Calculated properties

In experiments on LiAl(PO4)(OH) (P-1), a = 5.18, b = 7.15, c = 5.04 Å (triclinic montebrasite, structure determination from earlier work, on the paper's own axes). We ran HSE06+D3 on LiAl(PO4)(OH) in P-1, triclinic and found that its a is 4.984 Å, its length of lattice vector b is 5.155 Å, its cell length c is 6.979 Å, its α is 106.59 deg, its crystallographic angle β is 109.27 deg and its γ is 97.88 deg. We ran rVV10 on FePS3 in C2/m and found that its calculated energy gap is 0.49 eV.